DFT results

crystal; space group; system; functional; volume [Å³/atom]; experiment
trigonal Ta3Cr3C4; P3m1; -; MACE-MPA-0 (machine-learned potential); 11; -
monoclinic ordered GeS0.5Se0.5; P2_1/m; -; rev-vdW-DF2; 22; -
2H-TaS2; P63/mmc; at 1.5 GPa; PBE+rVV10L; 19; TaS2 (P63/mmc) at ambient pressure: volume 19.18 Å³/atom (diffraction)
cubic CoPt; Pm-3m; -; DFT (PBE); 14; CoPt (P4/mmm): volume 13.34 Å³/atom (diffraction)
rhombohedral Ti3W3Sb2; R32; -; DFT (r2SCAN); 17; -
orthorhombic TiVW2N2; C222_1; -; DFT (PBE); 12; -
rhombohedral La2LuAlO6; R-3; -; DFT (PBEsol); 13; -
monoclinic ordered Sc0.75In0.25N; C2/m; uniaxially strained by -1.5% along [001]; DFT (PBE); 12; -